| formula | symmetry | case | theory | remark | result | measured |
|---|---|---|---|---|---|---|
| MnAlF5 | Cmcm | Cu substituting for Mn, 1 in 6 | HSE06 hybrid DFT | doubtful: it includes the strain energy of another functional's geometry | substitution energy 3.44 eV | - |
| TlCl3 | C2/m | - | r²SCAN+D3(BJ) | - | shear modulus (Hill average) 6.96 GPa; Young's modulus (Hill average) 18.00 GPa; Poisson's ratio (Hill average) 0.293 | - |
| AgNi2Si(110) surface | P4/mmm | 9.7 Å thin film | rev-vdW-DF2 | - | density of states within about 0.2 eV of the Fermi level 0.400 states/eV per atom | - |
| VAl2 | Fddd | - | HSE06 hybrid DFT | - | density of states within about 0.4 eV of the Fermi level 0.319 states/eV per atom | - |
| CaSnTeO6 | P312 | (11-20) surface, 10.6 Å film | HSE06 hybrid DFT | - | calculated band gap 3.28 eV | - |
| BaMg2Si2 | I4/mmm | - | HSE06 hybrid DFT | - | density of states within about 0.2 eV of the Fermi level 0.122 states/eV per atom | - |
| VNbLi2Se4 | P-6m2 | sodium atom occupying a lithium lattice site, 1 out of 8 | HSE06 hybrid DFT | - | lattice constant a 3.446 Å; lattice constant c 13.65 Å; mean distance from the doped site to its 6 nearest neighbours 2.762 Å; change in volume per atom 1.959 % | - |
| Co3PdSiGe3 | Cm | - | optB88-vdW | - | density of states within about 0.4 eV of the Fermi level 0.590 states/eV per atom | - |
| Sc5Sb4S | Immm | - | rMS-RPBEl | - | density of states within about 0.4 eV of the Fermi level 0.278 states/eV per atom | - |
| MgCaSrP2 | - | slab model of the (110) surface, ~8 Å thick, indexed on the ordered crystal's axes, outermost Ca replaced by Ba | r2SCAN meta-GGA | - | electron affinity 1.36 eV | - |
| VTiW2O8 | Pmm2 | - | HSE06 hybrid DFT | - | largest spin moment on one atom 2.007 μB | - |
| FeB | P-6m2 | - | PET-OMat-S (machine-learned potential) | - | volume 8.1 Å³ per atom | FeB (Pnma): volume 8.23 Å³/atom (300 K, diffraction) |
| L12 PdCu3 | Pm-3m | Ag substituting for Pd, 1 in 8 | DFT (PBEsol) | - | density of states within about 0.4 eV of the Fermi level 0.340 states/eV per atom | - |
| InCo2U2(100) surface | P4/mbm | 3.7 Å thin film | MACE-MPA-0 (machine-learned potential) | - | surface energy 1.58 J/m² | - |
| MoVS4 | C2/m | sheet, 1 layer | rev-vdW-DF2 | - | calculated band gap 0.00 eV | - |
| CaY8 | I4/mmm | - | BEEF-vdW | - | calculated band gap 0.00 eV | - |
| ZrSrO3 | Pnma | - | MS0 | - | median energy of the optical transitions 8.945 eV | - |
| beta-quartz SiO2 | - | - | MACE-MPA-0+D3(BJ) (machine-learned potential) | - | volume 13.8 Å³ per atom | volume 13.23 Å³/atom (diffraction) |
| SnSi3CGe3 | Pmm2 | aluminum atom occupying a silicon lattice site (next to 2 C), doped with 16.7% aluminum | DFT (PBEsol) | - | density of states within about 0.4 eV of the Fermi level 0.174 states/eV per atom | - |
| Sr2Pd4PSb3 | P-4m2 | S substituting for P, 1 in 4 | r2SCAN meta-GGA | - | density of states within about 0.4 eV of the Fermi level 0.456 states/eV per atom | - |
| Zn3Hg2Se2Te3 | R3m | - | PET-OMAD-S (machine-learned potential) | - | shear modulus (Hill average) 18.67 GPa; Young's modulus (Hill average) 49.70 GPa; elastic constant C11 78.82 GPa; elastic constant C12 35.74 GPa; elastic constant C13 31.07 GPa; elastic constant C33 86.88 GPa | - |
| Mo3WSe7Te | Pm | neutral selenium vacancy (site 7 of 7), cell size N_atoms = 24 | EV93 | - | calculated gap between filled and empty levels 0.172 eV | - |
| β-Sr2SiO4 | - | gallium atom occupying a silicon lattice site, 1 out of 4 | DFT (PBEsol) | - | net spin moment of the cell 1 μB; largest spin moment on one atom 0.424 μB | - |
| SnCoTi4 | P4/mcc | indium atom occupying a tin lattice site, 1 out of 4 | SCAN+rVV10 | doubtful: it includes the strain energy of another functional's geometry | substitution energy 0.43 eV | - |